LDA gives ScPd₂In₂ (space group P-3m1) a volume of 18.9 Å³ per atom.

r2SCAN gives MgCdS₂ (space group R3m) ((0001) biaxial strain, ε = +0.75%) a lattice constant a of 4.111 Å, a lattice constant c of 19.84 Å, a density of 3.446 g/cm³, a mean distance to the nearest neighbour of 2.476 Å, a shortest distance from Mg to its first shell of neighbours of 2.444 Å and a longest distance from Mg to its first shell of neighbours of 2.480 Å.

HSE06 predicts that IrCo2Al2Ga (space group I4/mmm) (remark: doubtful) has a volume of 12.3 Å³ per atom.

PBEsol predicts that In5P4Sb (space group Imm2) (-3.6% biaxial strain in the (100) plane, other dimensions held) (remark: without LO-TO splitting) has a highest zone-center phonon frequency of 360 cm⁻¹.

HSE06 gives Li₅InO₄ (space group P2/m) a formation energy of -1.87 eV per atom.

r2SCAN gives ErPdSb (space group F-43m) a formation energy of -1.32 eV per atom.

r2SCAN gives Y₂InAlN₄ (space group P3m1) a mean electron effective mass of 0.19 electron masses.

r2SCAN gives YVO₄ (space group P4/nbm) a lowest optical phonon at the zone centre (negative if imaginary) of 142.4 cm⁻¹, a mean lattice thermal conductivity at 300 K of 6.531 W/(m K), a lattice thermal conductivity across the c axis at 300 K of 6.186 W/(m K), a lattice thermal conductivity along the c axis at 300 K of 7.221 W/(m K) and a mean lattice thermal conductivity at 300 K with a single isotope of each element of 6.535 W/(m K). In experiments on YVO4 (I41/amd), the thermal conductivity is 8.9 W/(m K) (in the basal plane, 295 K, quasi-one-dimensional flash method) and the thermal conductivity is 12.1 W/(m K) (along c, 295 K, quasi-one-dimensional flash method).

vdW-DF3-opt1 predicts that YHfNbO₆ (space group P-31c) (remark: doubtful) has a hole mass (harmonic mean over directions) of 1.534 m_e.

r2SCAN gives Ti3NiPd2Ge3 (space group Amm2) (+4.5% uniaxial strain along [100]) a density of states within about 0.2 eV of the Fermi level of 0.587 states/eV per atom, an energy relative to the unstrained cell of 13.84 meV/atom and a uniaxial stress, positive in tension of 6.757 GPa.

HSE06+BSE predicts that BaOCl (space group C2/m) has a binding energy of the lowest direct exciton of 2.503 eV.

PBE0 gives Pd2Cl5F3 (space group Cm) a volume of 19.9 Å³ per atom.

r2SCAN predicts that chalcopyrite MgSiAs2 (space group I-42d) has a volume of 23.4 Å³ per atom.

PBEsol gives TaRuAl (space group Imma) a lowest optical phonon at the zone centre (negative if imaginary) of -80.20 cm⁻¹.

r2SCAN predicts that NaLiAg₂HfS₄ (space group P-42m) has a static dielectric constant of 6.4.

PBEsol predicts that Ru₃Al₂Si (space group Cmmm) has a volume of 12.8 Å³ per atom.